Computed values

compound  space group  case  method  result  experiment
ordered AlAs₀.₂₅Sb₀.₇₅  #115  -  PBE  theoretical density 3.994 g/cm³; avg. NN distance rNN 2.630 Å; lattice parameter a 4.324 Å; cell parameter along the c axis 12.19 Å; average of the 4 shortest interatomic distances from the Al site 2.646 Å  -
bismuth lead niobium oxide BiPb₂NbO₆  #38  -  PBEsol  theoretical density 8.040 g/cm³; avg. NN distance rNN 2.063 Å; lattice parameter a 8.020 Å; b lattice parameter 6.329 Å; cell parameter along the c axis 6.610 Å; average of the 6 shortest interatomic distances from the Bi site 2.326 Å  -
WSi₂O₆  #21  -  PBEsol  theoretical density 4.063 g/cm³; avg. NN distance rNN 1.656 Å; lattice parameter a 4.526 Å; b lattice parameter 9.622 Å; cell parameter along the c axis 6.306 Å; average of the 4 shortest interatomic distances from the W site 1.867 Å  -
CuPt-ordered In₀.₅Ga₀.₅Sb  #160  -  PBE  theoretical density 5.343 g/cm³; avg. NN distance rNN 2.740 Å; lattice parameter a 4.545 Å; cell parameter along the c axis 22.31 Å; shortest interatomic distance involving Ga 2.691 Å  -
PdIr₃GeSi₃  #6  -  PBEsol  theoretical density 12.00 g/cm³; avg. NN distance rNN 2.414 Å; lattice parameter a 5.498 Å; b lattice parameter 3.421 Å; cell parameter along the c axis 6.178 Å; β angle of the conventional unit cell 90.63 degrees  -
zirconium molybdenum nitride Zr₄MoN₅  #166  -  PBEsol  theoretical density 7.742 g/cm³; avg. NN distance rNN 2.239 Å; lattice parameter a 3.197 Å; cell parameter along the c axis 38.59 Å; average of the 6 shortest interatomic distances from the Zr site 2.264 Å  -
ZrNb₃C₂N₂  #6  -  r²SCAN  theoretical density 7.558 g/cm³; avg. NN distance rNN 2.230 Å; lattice parameter a 5.291 Å; b lattice parameter 3.045 Å; cell parameter along the c axis 5.754 Å; β angle of the conventional unit cell 90.48 degrees  -
lead cadmium sulfide PbCdS₂  #160  -  PBE  theoretical density 5.174 g/cm³; avg. NN distance rNN 2.645 Å; lattice parameter a 4.259 Å; cell parameter along the c axis 23.52 Å; mean distance between the S site and its first-shell neighbors 2.676 Å  -
Li₃PSeS₃  #39  -  PBE  theoretical density 2.277 g/cm³; avg. NN distance rNN 2.230 Å; lattice parameter a 8.049 Å; b lattice parameter 8.022 Å; cell parameter along the c axis 10.25 Å  -
Ga2SbBr  P-6m2  -  rev-vdW-DF2  theoretical density 4.668 g/cm³; avg. NN distance rNN 2.683 Å; lattice parameter a 3.727 Å; cell parameter along the c axis 20.17 Å; average of the 3 shortest interatomic distances from the Br site 2.763 Å  -
hafnium palladium silicide HfPdSi  #62  -  PBE  theoretical density 10.66 g/cm³; avg. NN distance rNN 2.575 Å; lattice parameter a 6.597 Å; b lattice parameter 3.888 Å; cell parameter along the c axis 7.606 Å; average of the 4 shortest interatomic distances from the Pd site 2.518 Å  a = 6.57, b = 3.874, c = 7.565 Å (diffraction, on the paper's own axes)
B2 nickel monosilicide  #221  -  PBE  theoretical density 6.300 g/cm³; avg. NN distance rNN 2.458 Å; lattice parameter a 2.839 Å; average of the 8 shortest interatomic distances from the Si site 2.458 Å  NiSi (B31 (MnP type), Pnma): density = 5.86 g/cm³
simple cubic elemental silicon  -  -  PBEsol  theoretical density 2.928 g/cm³; avg. NN distance rNN 2.516 Å; lattice parameter a 2.516 Å; average of the 3 shortest interatomic distances from the Si site 2.516 Å  Si (Fd-3m): density = 2.3 g/cm³ (298 K, rounded value)
Pb2STe  C2/m  -  PBE  theoretical density 6.330 g/cm³; avg. NN distance rNN 2.970 Å; lattice parameter a 15.96 Å; b lattice parameter 4.864 Å; cell parameter along the c axis 9.821 Å; β angle of the conventional unit cell 127.8 degrees  -
ordered In₀.₄Sc₀.₆N  #12  -  PBEsol  theoretical density 6.130 g/cm³; avg. NN distance rNN 2.229 Å; lattice parameter a 10.17 Å; b lattice parameter 4.547 Å; cell parameter along the c axis 7.173 Å; β angle of the conventional unit cell 134.8 degrees  -
SnSe2  I-42d  -  PBE  theoretical density 4.426 g/cm³; avg. NN distance rNN 2.576 Å; lattice parameter a 6.299 Å; cell parameter along the c axis 10.46 Å; average of the 4 shortest interatomic distances from the Sn site 2.576 Å  SnSe2 (trigonal, P-3m1): density = 6.01 g/cm³
WMoN2  P3m1  P3m1 order with 6% unlike pairs  PBEsol  theoretical density 12.91 g/cm³; avg. NN distance rNN 2.147 Å; lattice parameter a 2.833 Å; cell parameter along the c axis 22.78 Å  -
Al₂NI  #187  -  r2SCAN+rVV10  theoretical density 3.913 g/cm³; avg. NN distance rNN 2.399 Å; lattice parameter a 3.203 Å; cell parameter along the c axis 18.62 Å; mean distance between the Al site and its first-shell neighbors 2.089 Å  -
nickel iron sulfide Ni₃Fe₂S₂  #166  -  PBEsol  theoretical density 6.610 g/cm³; avg. NN distance rNN 2.219 Å; lattice parameter a 5.117 Å; cell parameter along the c axis 11.70 Å; mean distance between the Fe site and its first-shell neighbors 2.478 Å  -
PbSiGe2  R3m  -  PBEsol  theoretical density 6.066 g/cm³; avg. NN distance rNN 2.484 Å; lattice parameter a 4.168 Å; cell parameter along the c axis 20.77 Å; average of the 4 shortest interatomic distances from the Pb site 2.665 Å  -
WHfS₃Te  #156  -  rev-vdW-DF2  theoretical density 7.702 g/cm³; avg. NN distance rNN 2.543 Å; lattice parameter a 3.343 Å; cell parameter along the c axis 13.05 Å; average of the 6 shortest interatomic distances from the Hf site 2.705 Å  -
MgZn2O3  P3m1  P3m1 order with 33% unlike pairs  PBE  theoretical density 4.572 g/cm³; avg. NN distance rNN 1.996 Å; lattice parameter a 3.293 Å; cell parameter along the c axis 15.71 Å  -
lanthanum tin tantalum oxide LaSn₂TaO₆  #12  -  PBEsol  theoretical density 7.077 g/cm³; avg. NN distance rNN 2.080 Å; lattice parameter a 9.854 Å; b lattice parameter 5.692 Å; cell parameter along the c axis 6.527 Å; β angle of the conventional unit cell 123.1 degrees  -
rutile hafnium dioxide  #136  -  PBEsol  theoretical density 9.389 g/cm³; avg. NN distance rNN 2.080 Å; lattice parameter a 4.820 Å; cell parameter along the c axis 3.205 Å; average of the 6 shortest interatomic distances from the Hf site 2.081 Å  HfO2 (phase not stated): density = 10.2 g/cm³